Computed values

ordered InP0.4As0.6 in Imm2, #44, biaxially strained by +0.75% in the (010) plane; r2SCAN; volume 28 Å³/atom
ordered SnS0.5Se1.5 in P3m1, #156; PBE+D3(BJ); volume 25 Å³/atom
TiAuCu2 in P4/mmm, #123, biaxially strained by -3% in the (001) plane; MACE-MPA-0 (machine-learned potential); volume 14 Å³/atom
RbAgO in P4/nmm, #129; LDA; volume 22 Å³/atom [observed: RbAgO (I-4m2): volume 24.55 Å³/atom (diffraction)]
trigonal Se in P3221, at 1 GPa; r2SCAN+D3(BJ); volume 25 Å³/atom [observed: Se (P3121) at ambient pressure: volume 26.10 Å³/atom (diffraction)]
HfSn2SiO8 in Cmmm, +3% biaxial strain in the (001) plane; PBEsol; volume 12 Å³/atom
AlSnTe2 in P4/mmm, #123; PET-OMat-S (machine-learned potential); volume 29 Å³/atom
LaIrSi3 in I4mm, #107, biaxially strained by -1% in the (001) plane; r2SCAN+SOC; volume 18 Å³/atom [observed: unstrained LaIrSi3 (I4mm): volume 18.04 Å³/atom (diffraction)]
ordered GaAs0.25Sb0.75 in R3m, #160, biaxially strained by +1.5% in the (0001) plane; MACE-MPA-0+D3(BJ) (machine-learned potential); volume 28 Å³/atom
GdFe2Ge2 in I4/mmm, #139; PBE; volume 16 Å³/atom
Cu3Ti4O12 in Im-3, #204; SevenNet-l3i5 (machine-learned potential); volume 11 Å³/atom
ordered Ga0.5Al1.5O3 in R3, #146; LDA; volume 9 Å³/atom
Cs2AuAlI6 in P4/mmm, #123; PBE; volume 41 Å³/atom
TiSnS3Te in P3m1, #156, biaxially strained by +0.5% in the (0001) plane; LDA; volume 22 Å³/atom
ZrTi5N6 in C2/m, +2% biaxial strain in the (001) plane; r2SCAN; volume 10 Å³/atom
LiAuS2 in P-1, P-1 order with 64% unlike pairs; PBE; volume 22 Å³/atom